Calculated properties

PBE predicts that B2AsSb in P-4m2, no. 115 (+2% biaxial strain parallel to (001), zero out-of-plane strain) (remark: without LO-TO splitting) has a highest Γ-point phonon frequency of 628 cm⁻¹.
MACE-MPA-0 (machine-learned potential) gives Ge2ZrTiO6 in I4mm (remark: without LO-TO splitting) a highest Γ-point phonon frequency of 845 cm⁻¹.
Tersoff (force field) gives Ge3Si in P-6m2 (+2% uniaxial strain along [0001]) (remark: without LO-TO splitting) a highest Γ-point phonon frequency of 479 cm⁻¹.
PET-OMAD-S (machine-learned potential) gives CuPt-ordered In0.5Ga0.5As in R3m, no. 160 (-1.5% biaxial strain parallel to (0001), zero out-of-plane strain) (remark: without LO-TO splitting) a highest Γ-point phonon frequency of 248 cm⁻¹.
PET-OMAD-S (machine-learned potential) predicts that W2MoSi6 in C222, no. 21 (+0.5% isotropic strain within the (100) plane) (remark: without LO-TO splitting) has a highest Γ-point phonon frequency of 404 cm⁻¹.
LDA predicts that SnZnSeTe in Pm, no. 6 (remark: without LO-TO splitting) has a highest Γ-point phonon frequency of 232 cm⁻¹.
PBEsol gives indium(III) nitride (InN) (-0.5% [0001] uniaxial strain) (remark: without LO-TO splitting) a highest Γ-point phonon frequency of 567 cm⁻¹. In experiments on InN (F-43m), the highest zone-centre phonon is 457 cm⁻¹ (film, Raman scattering).
PET-MAD-S 1.6 (machine-learned potential) gives rock-salt ZrN in Fm-3m (-1.2% biaxial strain in the (001) plane) (remark: without LO-TO splitting) a highest Γ-point phonon frequency of 505 cm⁻¹.
LDA predicts that Sc2Ge2Te5 in P-3m1, no. 164 (-3% isotropic strain within the (0001) plane) (remark: without LO-TO splitting) has a highest Γ-point phonon frequency of 265 cm⁻¹.
MACE-MPA-0 (machine-learned potential) gives ZrNb3O8 in Cmmm, no. 65 (remark: without LO-TO splitting) a highest Γ-point phonon frequency of 559 cm⁻¹.
PBEsol predicts that ScZnInO4 in R3m (+2% biaxial strain in the (0001) plane) (remark: without LO-TO splitting) has a highest Γ-point phonon frequency of 601 cm⁻¹.
r2SCAN predicts that CaMgHf2P4 in P4/mmm, no. 123 (remark: without LO-TO splitting) has a highest Γ-point phonon frequency of 415 cm⁻¹.
PET-OMat-S (machine-learned potential) gives Ag3Cu3Sn2 in Amm2 (remark: without LO-TO splitting) a highest Γ-point phonon frequency of 178 cm⁻¹.
PET-MAD-S 1.6 (machine-learned potential) predicts that B2NP in R3m (+1.6% biaxial strain in the (11-20) plane) (remark: without LO-TO splitting) has a highest Γ-point phonon frequency of 979 cm⁻¹.
PBEsol gives an ultrathin sheet of PbHgSe2 (-0.75% in-plane biaxial strain) (remark: without LO-TO splitting) a highest Γ-point phonon frequency of 172 cm⁻¹.
PBE gives rutile TiO2 in P42/mnm (+2% uniaxial strain along [001], other dimensions held) (remark: without LO-TO splitting) a highest Γ-point phonon frequency of 750 cm⁻¹. In the lab, unstrained TiO2 (rutile, P42/mnm) shows a highest zone-centre phonon of 826 cm⁻¹ (single crystal, B2g mode).
LDA gives ordered MgSn0.5Si0.5N2 in I-4, no. 82 (+1.5% [100] uniaxial strain) (remark: without LO-TO splitting) a highest Γ-point phonon frequency of 779 cm⁻¹.
BLYP gives LiAg2Al in P4/mmm, no. 123 (+0.5% isotropic strain within the (001) plane) (remark: without LO-TO splitting) a highest Γ-point phonon frequency of 325 cm⁻¹.
EAM (force field) gives Co2NiAg in I4/mmm, no. 139 (remark: without LO-TO splitting) a highest Γ-point phonon frequency of 259 cm⁻¹.
r2SCAN predicts that ordered MgS0.25Se0.75 in P-6m2, no. 187 (remark: without LO-TO splitting) has a highest Γ-point phonon frequency of 290 cm⁻¹.
PBE gives zinc-blende GaP in F-43m (remark: without LO-TO splitting) a highest Γ-point phonon frequency of 344 cm⁻¹. Experimentally, it has a highest zone-centre phonon of 366 cm⁻¹ (300 K, infrared reflectivity).
PET-OMAD-S (machine-learned potential) predicts that Al5InN6 in P31m, no. 157 (+3% biaxial strain parallel to (0001), zero out-of-plane strain) (remark: without LO-TO splitting) has a highest Γ-point phonon frequency of 690 cm⁻¹.
revPBE+D3(BJ) gives In2PSb in R3m (remark: without LO-TO splitting) a highest Γ-point phonon frequency of 299 cm⁻¹.
PET-MAD-S 1.6 (machine-learned potential) gives AuGaS2 in P3m1, no. 156 (remark: without LO-TO splitting) a highest Γ-point phonon frequency of 406 cm⁻¹.
EAM (force field) predicts that Ni7Pd in Fm-3m (remark: without LO-TO splitting) has a highest Γ-point phonon frequency of 314 cm⁻¹.
PET-MAD-S 1.6 (machine-learned potential) predicts that BaZn2Si2 in Imm2, no. 44 (remark: without LO-TO splitting) has a highest Γ-point phonon frequency of 284 cm⁻¹.
LDA gives ordered Mg0.5Cd0.5Se in P3m1, no. 156 (cell parameters taken from MgCdS2) (remark: without LO-TO splitting) a highest Γ-point phonon frequency of 361 cm⁻¹.
PET-MAD-S 1.6+D3(BJ) (machine-learned potential) gives D019 Ti3Ga in P63/mmc (+1.5% uniaxial strain along [11-20]) (remark: without LO-TO splitting) a highest Γ-point phonon frequency of 293 cm⁻¹.
SevenNet-0 (machine-learned potential) predicts that PdPtPI in P3m1, no. 156 (remark: without LO-TO splitting) has a highest Γ-point phonon frequency of 252 cm⁻¹.
SevenNet-l3i5 (machine-learned potential) predicts that HfVNi2 in P4/mmm, no. 123 (remark: without LO-TO splitting) has a highest Γ-point phonon frequency of 312 cm⁻¹.
r2SCAN gives ordered BaZr0.5Ti0.5O3 in Fm-3m, no. 225 (+2% isotropic strain within the (001) plane) (remark: without LO-TO splitting) a highest Γ-point phonon frequency of 757 cm⁻¹.
PET-OMAD-S (machine-learned potential) gives PbZr3O4F6 in Fm-3m (at 12 GPa) (remark: without LO-TO splitting) a highest Γ-point phonon frequency of 686 cm⁻¹.